First-principles data

r2SCAN+D3(BJ)-ATM+SOC predicts that Ta2W4C3N3 (P3m1) has an atomic volume of 11 A^3/atom.
r²SCAN gives rhombohedral InCuSe (R-3m) an atomic volume of 24 A^3/atom. In the lab, InCuSe (F-43m) shows a volume of 16.16 Å³/atom (diffraction).
PBEsol gives rhombohedral Co₅In₂Ni (R3m) (ε_biax = -1% in the (10-10) plane) an atomic volume of 13 A^3/atom.
r²SCAN predicts that tetragonal SbSO (I4/mmm) has an atomic volume of 17 A^3/atom.
EAM (force field) predicts that monoclinic Co₂Pt₂Ni₇ (C2/m) has an atomic volume of 11 A^3/atom.
r²SCAN gives tetragonal TiTa₂Al₂ (P4/mbm) an atomic volume of 17 A^3/atom.
PBEsol predicts that tetragonal Ta₂Ru₅Co (P4/mmm) (ε_biax = +3% in the (100) plane) has an atomic volume of 14 A^3/atom.
PET-OMAD-S+D3(BJ) (machine-learned potential) predicts that rhombohedral Ga₂S₃ (R-3m) (under 3 GPa) has an atomic volume of 17 A^3/atom. In the lab, Ga2S3 (Cc) at ambient pressure shows a volume of 21.34 Å³/atom (294 K, diffraction).
MS1 gives tetragonal TaW₂Mo₅ (I4/mmm) an atomic volume of 16 A^3/atom.
MACE-MPA-0 (machine-learned potential) gives ZrVN2 (P3m1) (-1% biaxial strain in the (0001) plane) an atomic volume of 10 A^3/atom.
TM gives Nb3Co2NiSi3 (P3m1) (+2% uniaxial strain along [0001]) an atomic volume of 15 A^3/atom.
r²SCAN predicts that Hf3Zr2NbN6 (P3m1) has an atomic volume of 12 A^3/atom.